DFT (PBEsol) run on LiBF4 (lithium tetrafluoroborate) (Cmcm, no. 63) finished: average volume per atom = 11.0 Å3/atom [measured: LiBF4 (P3121): volume 12.67 Å³/atom (200 K, diffraction)]
DFT (PBEsol) run on ZnN6 (C2, no. 5) finished: lowest Γ-point phonon frequency excluding acoustic modes (imaginary reported as negative) = 54.27 1/cm, orientationally averaged electronic relative permittivity ε_r,∞ = 3.071, n_∞ (orientational average) = 1.752
DFT-LDA run on SrIn2SnO6 (R3, no. 146), at the lattice parameters of CaIn2SnO6 finished: calculated energy band gap = 1.59 eV
PET-OMAD-S (machine-learned potential) run on BaCa2Sb2 (P-3m1, no. 164) finished: c44 = 23.97 GPa, Voigt-Reuss-Hill Poisson ratio ν_VRH = 0.274, polycrystalline longitudinal sound velocity = 3.613 km s⁻¹, v_t (polycrystal) = 2.018 km s⁻¹, elastic-constant Debye temperature T_D = 199.7 K